MACE-MPA-0+D3(BJ) (machine-learned potential) predicts that tetragonal Pb₂TiSnO₆ (P4/mmm) (at p = 4 GPa) has a volume of 13 Å³/atom. PBEsol gives monoclinic Mg₅AgAuZn₅ (Pm) a shortest distance from Zn to its first shell of neighbours of 2.675 Å and a longest distance from Zn to its first shell of neighbours of 3.139 Å. LDA predicts that trigonal HfMoN₂ (P-3m1) ((0001) biaxial strain, ε = -1%) (remark: doubtful) has a density of states within about 0.2 eV of the Fermi level of 0.242 states/eV per atom. r2SCAN gives tetragonal strontium titanium trioxide (I4/mcm) a computed smallest direct gap of 2.506 eV. As measured, it has a band gap of 3.26 eV (perovskite, single crystal, 3 K, optical absorption).